Computed values

| Crystal | Symmetry | System | Method | Remark | Result | experimental value |
|---|---|---|---|---|---|---|
| molybdite (MoO3) | - | selenium dopant on an oxygen site (SeO) (site 3 of 3), 4.17% Se substitution | r2SCAN | doubtful: the cells may differ in a second way, such as a distortion that only some of them made, so their differences needn't come from the stated change | calculated largest gap near E_F 1.079 eV; calculated highest occupied to lowest unoccupied eigenvalue gap 1.079 eV | undoped MoO3 (orthorhombic alpha-MoO3, Pnma): band gap = 3.2 eV |
| VPO4F | C2/c | neutral phosphorus vacancy (Vac_{P}), supercell of 28 atoms | PBEsol | - | calculated largest gap near E_F 1.581 eV; calculated highest occupied to lowest unoccupied eigenvalue gap 0.000 eV | - |
| CaSeO4 | Cmce | - | optB88-vdW | - | calculated largest gap near E_F 3.882 eV; calculated highest occupied to lowest unoccupied eigenvalue gap 3.882 eV | - |
| RaB2SnO6 | R-3 | - | HSE06 | - | calculated largest gap near E_F 5.500 eV; calculated highest occupied to lowest unoccupied eigenvalue gap 5.500 eV | - |
| ScZn2SbO6 | R3 | neutral scandium vacancy (VSc), supercell of 40 atoms | r2SCAN | - | calculated largest gap near E_F 2.906 eV; calculated highest occupied to lowest unoccupied eigenvalue gap 0.000 eV | - |
| ordered In0.25Ga0.75P0.375As0.625 | P1 | neutral indium on the gallium site (InGa) (site 3 of 6), supercell of 32 atoms | HSE06 | - | calculated largest gap near E_F 1.367 eV; calculated highest occupied to lowest unoccupied eigenvalue gap 1.367 eV | - |
| johachidolite (CaAlB3O7) | - | zinc dopant on an aluminum site (ZnAl), site fraction 1/4 | r2SCAN | - | calculated largest gap near E_F 5.229 eV; calculated highest occupied to lowest unoccupied eigenvalue gap 0.292 eV | - |
| ordered Li2MgSi0.5Ge0.5 | Cmm2 | - | HSE06 | - | calculated largest gap near E_F 0.352 eV; calculated highest occupied to lowest unoccupied eigenvalue gap 0.352 eV | - |
| hexagonal delafossite ScCuO2 | - | vanadium dopant on a copper site, 5.56% V substitution | PBEsol | doubtful | calculated largest gap near E_F 0.686 eV | undoped ScCuO2 (phase not stated): band gap = 3.5 eV |
| CuGaBr4 | I-4 | neutral gallium vacancy (VGa), supercell of 30 atoms | DD-r2SCANH | - | calculated largest gap near E_F 2.404 eV; calculated highest occupied to lowest unoccupied eigenvalue gap 1.103 eV; net magnetic moment of the simulation cell (spin only) 3 Bohr magnetons; max. atomic spin moment m_s 0.400 Bohr magnetons | - |
| scheelite-type YVO4 | - | copper dopant on a vanadium site (Cu_{V}), site fraction 1/4 | M06-2X | doubtful | calculated largest gap near E_F 2.763 eV | undoped YVO4 (I41/amd): band gap = 3.7 eV (phosphor host, Eu activated) |
| La2Hf3O9 | I23 | - | sX-LDA | - | calculated largest gap near E_F 4.157 eV; calculated highest occupied to lowest unoccupied eigenvalue gap 4.157 eV | - |